rhombohedral BrClZr (R3m) by rVV10 => cell volume per atom 24 A^3/atom
monoclinic GaNi4Ta (C2/m) by r2SCAN+rVV10 => cell volume per atom 12 A^3/atom
monoclinic CuScSrTe3 (P21/m) by HSE => cell volume per atom 29 A^3/atom
monoclinic Sb6SeSn3Te11 (Cm) by r2SCAN+rVV10 => cell volume per atom 32 A^3/atom
Ba2Li2HfS5 (C2/m) by GGA-PBEsol => cell volume per atom 22 A^3/atom
tetragonal Nb3Ru4Ta (I4/mmm) by optPBE-vdW => cell volume per atom 16 A^3/atom
monoclinic Br6HOs (C2/m) by LDA (remark: doubtful) => cell volume per atom 22 A^3/atom
orthorhombic Ge2NbTaV (Pmc21) by r²SCAN => cell volume per atom 16 A^3/atom
tetragonal Cu4PdPt4 (I4/mmm) by PET-OMAD-S (machine-learned potential) => cell volume per atom 13 A^3/atom
tetragonal GaIn3N4 (I-42m) by MACE-MPA-0 (machine-learned potential) => cell volume per atom 15 A^3/atom
rhombohedral Mo2W3 (R-3m) by EAM (force field) => cell volume per atom 16 A^3/atom
orthorhombic O8Ti3V (C222) by GGA-PBEsol => cell volume per atom 11 A^3/atom
tetragonal NbSi4Ti4V (P4/m) by PET-MAD-S 1.6 (machine-learned potential) => cell volume per atom 15 A^3/atom
In4S3Se3 (Pm) by PET-OMat-S+D3(BJ) (machine-learned potential) => cell volume per atom 25 A^3/atom
CsCl-type AgLa (Pm-3m) by MACE-MPA-0 (machine-learned potential) => cell volume per atom 28 A^3/atom [experiment: volume = 26.58 Å³/atom (diffraction)]
Sc2FeAl4Ge2 (I4/mmm) by rev-vdW-DF2 => cell volume per atom 17 A^3/atom